ScYSe2 [R-3m, rhombohedral]; PET-MAD-S 1.6 (machine-learned potential); mean atomic volume 22.0 Å³/atom
Ag6TaNbS8 [P-4m2]; DFT-PBEsol; mean atomic volume 26.3 Å³/atom
ZnSe (zinc(II) selenide) [Cm, monoclinic]; DFT-PBEsol; mean atomic volume 22.4 Å³/atom [experiment: ZnSe (F-43m): volume 22.55 Å³/atom (diffraction)]
AuAsSe [Cm, monoclinic]; HSE06+D3(BJ); mean atomic volume 20.3 Å³/atom
CoNi3Nb2 [R-3m, rhombohedral], at a pressure of 7.5 GPa; DFT-PBEsol; mean atomic volume 12.1 Å³/atom
Nb5Si [Cmmm]; DFT-PBEsol; mean atomic volume 16.8 Å³/atom
SnSiGe2 [Pmm2], -1.6% uniaxial strain along [100]; SCAN+rVV10; mean atomic volume 24.3 Å³/atom
Ta2SrS5O [Cm, monoclinic]; DFT (r2SCAN); mean atomic volume 22.4 Å³/atom
NiCo3Pd2Pt2 [C2/m, monoclinic]; DFT-PBEsol; mean atomic volume 12.8 Å³/atom
B4N3P [Cm, monoclinic], (001) in-plane biaxial strain of -1%; PET-MAD-S 1.6 (machine-learned potential); mean atomic volume 7.2 Å³/atom
CrN2 [P63/mmc]; PET-OMat-S (machine-learned potential); mean atomic volume 7.9 Å³/atom
CoN [F-43m], -1.5% uniaxial strain along [110]; TM; mean atomic volume 9.4 Å³/atom
HP3-silicon disulfide; DFT (r2SCAN); mean atomic volume 22.4 Å³/atom [experiment: volume 21.34 Å³/atom (diffraction)]
LaSi2TaO8 [I-4]; r²SCAN+rVV10; mean atomic volume 10.6 Å³/atom
δ′-NbN [P63/mmc]; DFT (r2SCAN); mean atomic volume 10.7 Å³/atom [experiment: volume 10.55 Å³/atom (diffraction)]
GaY3Se2 [Immm, orthorhombic]; HSE03; mean atomic volume 24.5 Å³/atom
VTa3Zn6O16 [Cm, monoclinic]; r²SCAN+D3(BJ)-ATM; mean atomic volume 11.8 Å³/atom
wurtzite beryllium telluride; WC; mean atomic volume 22.1 Å³/atom
AgCu3Ta6 [Amm2, orthorhombic]; DFT-PBEsol; mean atomic volume 15.8 Å³/atom
Bi2Ca2O7 [C2/m, monoclinic]; PET-OMat-S (machine-learned potential); mean atomic volume 18.3 Å³/atom
Al2AsSb [R3m]; SG4; mean atomic volume 25.8 Å³/atom
hexagonal barium bromide; TM; mean atomic volume 33.2 Å³/atom [experiment: BaBr2 (Pnma): volume 33.90 Å³/atom (diffraction)]
Al2CdW [I4/mmm, tetragonal]; DFT (r2SCAN); mean atomic volume 16.2 Å³/atom
GaSn2CuO4 [C2/m, monoclinic], +3% uniaxial deformation along [001]; DFT (r2SCAN); mean atomic volume 14.4 Å³/atom